1. LaK$_{2}$RbCl$_{6}$ (R3): DFT-r2SCAN volume 36.1 Å^3/atom
2. ordered RhCd$_{0.5}$Hg$_{1.5}$ (Cmmm): PBEsol+DMFT computed energy band gap 0.00 eV
3. VNi (Pm-3m): MS-B86bl (remark: doubtful) volume 12.4 Å^3/atom
4. PdCs$_{2}$F$_{6}$ (P-3m1): DFT-r2SCAN computed energy band gap 2.76 eV
5. rock-salt GaTe, -2% uniaxial strain along [111]: DFT-HSE06 lowest zone-center optical phonon frequency (negative if imaginary) 71.03 cm⁻¹
6. Rb2MnGeS4 (I-42m): Hartree-Fock magnetic moment 0.00 Bohr magnetons per atom
7. Nb6Mo4CoRu (I4/mmm): PET-OMat-S (machine-learned potential) polycrystalline transverse sound velocity 2.699 km s⁻¹, θ$_{D}$ from elastic constants 355.2 K
8. ZrTe$_{2}$ (R-3m), at 1.5 GPa: r2SCAN+D3(BJ)-ATM+SOC volume 30.5 Å^3/atom
9. FeSi$_{2}$ (P4/mmm), -2% uniaxial strain along [001]: HSEsol volume 11.7 Å^3/atom; vs experimental value: unstrained FeSi2 (P4/mmm): volume = 12.47 Å³/atom (diffraction)
10. N (P42/mnm), at 2 GPa: HSE06+D3 (remark: doubtful: two programs disagree under rVV10) a-axis lattice constant 3.669 angstrom, minimum distance from N to its nearest neighbors 1.101 angstrom, distance from nitrogen to the furthest atom in its first coordination sphere 1.101 angstrom, volume change -21.18 %
11. Ag$_{2}$MgSiS$_{4}$ (I-4): DFT-PBEsol θ$_{D}$ from elastic constants 259.6 K
12. Al$_{3}$NiAg$_{2}$ (P4/mmm): DFT-HSE06 volume 14.8 Å^3/atom
13. Sn$_{2}$Cd$_{2}$AsP$_{3}$ (C2): mTASK computed energy band gap 1.24 eV
14. Ti$_{2}$ZrLuP$_{2}$ (I4mm): DFT-HSE06 E$_{form}$ -1.24 eV per atom
15. Mn$_{2}$B (I4/mcm): DFT-HSE06 near-Fermi-level density of states (DOS, window half-width ≈ 0.4 eV) 0.534 states/eV per atom
16. AuAgSr$_{2}$O$_{4}$ (C2/m), -0.5% biaxial strain in the (100) plane: DFT-r2SCAN computed energy band gap 1.02 eV